At the PBE level, rhombohedral Ga<sub>7</sub>P<sub>6</sub>As in R3m (shear strain of +6.75% between the [0001] and [1-100] directions) shows a mean NN distance of 2.374 Å, a d<sub>min</sub>(P–first shell) of 2.371 Å and a maximum first-shell P–neighbour separation r<sub>max</sub> of 2.406 Å. At the SevenNet-l3i5 (machine-learned potential) level, hexagonal Al<sub>3</sub>Cu<sub>3</sub>Ru<sub>2</sub> in P-6m2 shows a G<sub>H</sub> of 19.18 GPa, a VRH Young's modulus of 54.74 GPa, an elastic modulus C<sub>11</sub> of 175.9 GPa, an elastic modulus C<sub>12</sub> of 126.7 GPa, an elastic modulus C<sub>13</sub> of 77.65 GPa and an elastic modulus C<sub>33</sub> of 209.9 GPa. At the LDA level, cubic PbTiO3 in Pm-3m (started as Pm-3m) shows a shear sound speed (polycrystalline) of 3.510 km s⁻¹ and a Debye temperature from elastic wave velocities of 512.7 K. When PbTiO3 (P4mm) is measured, the Debye temperature is 337 K (polycrystal, calorimetric, specific heat). According to PBE+D3, a free-standing 2D crystal of GeSe (-1% in-plane biaxial strain) has a total energy per atom referenced to zero strain of 1.572 meV atom⁻¹ and a mean normal membrane stress (tension positive) of -0.437 N/m. According to LDA, monoclinic Al<sub>3</sub>GaB<sub>2</sub>As<sub>6</sub> in Cm has a harmonic mean of the directional hole effective masses of 0.191 m_e. According to PBE, CrB-type GaNd ((010) biaxial strain, ε = +2%) has an average DOS within approximately ±0.2 eV of the Fermi level of 2.460 states/eV per atom, a Fermi velocity averaged over the Fermi surface of 1.122 10⁵ m/s, a spin polarisation near the Fermi level of 53.15 %, a largest on-site spin moment of 3.136 μB, a total energy per atom referenced to zero strain of 3.754 meV atom⁻¹ and a mean biaxial stress (tension positive) of 1.196 GPa. At the PBE level, monoclinic Zn<sub>2</sub>CdMgO<sub>4</sub> in Pm shows an electron effective mass of 0.27 m_e. According to PBE, monoclinic Ni<sub>2</sub>PdPtFe<sub>2</sub> in P2/m (shear strain of +1.5% between the [001] and [010] directions) has a mean NN distance of 2.517 Å, a d<sub>min</sub>(Pt–first shell) of 2.656 Å and a maximum first-shell Pt–neighbour separation r<sub>max</sub> of 2.690 Å. At the r2SCAN level, Ni3Cu3Sn2 in Pmm2 (+1% biaxial strain in the (100) plane) shows a maximum first-shell Ni–neighbour separation r<sub>max</sub> of 2.759 Å and a strain along the (100) plane normal of -0.897 %. According to GLLB-SC, SnSi5Ge6 in Pm (+1.6% uniaxial strain along [100], other dimensions held) (remark: doubtful) has an electron effective mass of 0.15 m_e. At the MACE-MPA-0 (machine-learned potential) level, hexagonal ordered Rb<sub>0.5</sub>Li<sub>0.5</sub>Te in P6<sub>3</sub>/mmc shows an E<sub>form</sub> of -0.72 eV per atom. According to SevenNet-l3i5 (machine-learned potential), trigonal Sn<sub>2</sub>ZnNi in P-3m1 ((0001) biaxial strain, ε = -2%) has a wavenumber of the lowest-lying optical phonon at the Brillouin zone centre (negative if imaginary) of 101.9 cm-1. At the r2SCAN level, cubic WNiSrBaO<sub>6</sub> in F-43m (-0.8% [001] uniaxial strain) shows an atomic volume of 12.7 Å³ per atom. According to PBEsol, NbMoN2 in P3m1 has an E<sub>form</sub> of -0.58 eV per atom. According to PBE+U, Cu3CrMn2O6 in C2/m has an E<sub>form</sub> of -1.60 eV per atom. At the PBE level, rhombohedral Cd<sub>2</sub>AsCl in R3m (remark: without LO-TO splitting) shows a highest phonon wavenumber at q = 0 (without LO–TO splitting) of 196 cm-1. According to PBE+D4, trigonal HgCdSbCl in P3m1 (under 0.5 GPa) has an average DOS within approximately ±0.2 eV of the Fermi level of 0.224 states/eV per atom. According to PBE+D3, orthorhombic Ge<sub>2</sub>N<sub>2</sub>O in Imm2 has a harmonic mean of the directional hole effective masses of 1.430 m_e. At the PBEsol level, ZnCo2S4 in Fd-3m shows a harmonic mean of the directional hole effective masses of 1.977 m_e. According to PBEsol, SiC in P3m1 (+3% uniaxial strain along [0001], other dimensions held) has a calculated bandgap energy of 1.53 eV. Experiment gives unstrained SiC (hexagonal, P63mc) a band gap of 2.86 eV (single crystal). At the LAK level, monoclinic TaHfC<sub>2</sub> in P2/m (remark: doubtful: it includes the strain energy of another functional's geometry) shows an E<sub>form</sub> of -0.92 eV per atom. According to AM05, cubic Li in Fm-3m has a bulk modulus B<sub>0</sub> of 12 GPa. Measurements on Li (Im-3m) find a bulk modulus of 11.6 GPa (experimental value quoted from Kittel's table). At the r2SCAN level, Ca2Cu3O4Cl2 in I4/mmm shows an average DOS within approximately ±0.4 eV of the Fermi level of 0.160 states/eV per atom, a spin polarisation near the Fermi level of -8.53 % and a largest on-site spin moment of 0.653 μB. At the MACE-MPA-0 (machine-learned potential) level, tetragonal VTaS<sub>5</sub> in I4mm shows an atomic volume of 32.5 Å³ per atom.